DFT-PBE run on Ba2LaCu3O7 in Pmmm finished: calculated band gap = 0.00 eV
MACE-MPA-0 (machine-learned potential) run on Ni9Al3C in P4/mmm, at 9 GPa finished: volume = 10.6 Å³ per atom
PET-OMat-S (machine-learned potential) run on Cu6Cr2O8BrCl in P4mm finished: shear modulus (Hill average) = 22.55 GPa, Young's modulus (Hill average) = 63.74 GPa, elastic constant C11 = 153.8 GPa, elastic constant C12 = 108.2 GPa, elastic constant C13 = 103.3 GPa, elastic constant C33 = 164.7 GPa
PBE+D3(BJ) run on wurtzite aluminium antimonide in P63mc finished: energy relative to the zinc blende structure = 8.13 meV/atom
rev-vdW-DF2 run on AlB2N3 in Amm2, at 1 GPa finished: lattice constant a = 6.172 Å, lattice constant b = 2.672 Å, lattice constant c = 14.38 Å, density = 2.539 g/cm³, mean distance to the nearest neighbour = 1.494 Å, shortest distance from Al to its first shell of neighbours = 1.725 Å
GLLB-SC run on PbGeSiN4 in Pm (remark: doubtful) finished: hole mass (harmonic mean over directions) = 1.609 m_e
PBE+rVV10L run on LiRh in P-6m2 finished: density of states within about 0.2 eV of the Fermi level = 0.789 states/eV per atom, mean Fermi velocity = 4.257 10⁵ m/s
DFT-PBE run on MoAl2 in P4/mmm, +1.5% biaxial strain in the (001) plane finished: strain normal to the (001) plane = -0.679 %
DFT-PBEsol run on cubic antiperovskite Ca3NP finished: volume = 20.4 Å³ per atom [experimental value: volume = 21.16 Å³/atom (diffraction)]
PW91 run on zinc monoxide (ZnO) (remark: without LO-TO splitting) finished: highest zone-center phonon frequency = 539 cm⁻¹ [experimental value: highest zone-centre phonon = 551.7 cm⁻¹ (single crystal, 10 K, inelastic neutron scattering)]
MACE-MPA-0 (machine-learned potential) run on MgCd3Zn4O8 in P3m1 finished: volume = 14.0 Å³ per atom
PBE0@PBE run on TlTaS3 in Pnma finished: calculated band gap = 1.88 eV [experimental value: optical gap = 0.78 eV (at an unstated temperature)]
SevenNet-l3i5 (machine-learned potential) run on moly disilicide (MoSi2) in P6222, on the lattice of CrSi2 (remark: without LO-TO splitting) finished: highest zone-center phonon frequency = 460 cm⁻¹ [experimental value: unstrained MoSi2 (I4/mmm): highest zone-centre phonon = 440 cm⁻¹ (Raman scattering)]
GLLB-SC run on Mg2ZnO3 in P-6m2, +2.4% uniaxial strain along [1-100], other dimensions held finished: calculated smallest direct gap = 4.281 eV
DFT-r2SCAN run on rock-salt MgS in Fm-3m, +3.6% shear strain between [001] and [110] (remark: without LO-TO splitting) finished: highest zone-center phonon frequency = 237 cm⁻¹ [experimental value: unstrained MgS (Fm-3m): highest zone-centre phonon = 240 cm⁻¹ (infrared spectroscopy)]
DFT-PBEsol run on AgCu5Sn2 in Pm, +2% biaxial strain in the (100) plane finished: density of states within about 0.4 eV of the Fermi level = 0.262 states/eV per atom, energy relative to the unstrained cell = 4.790 meV/atom, mean in-plane stress, positive in tension = 2.827 GPa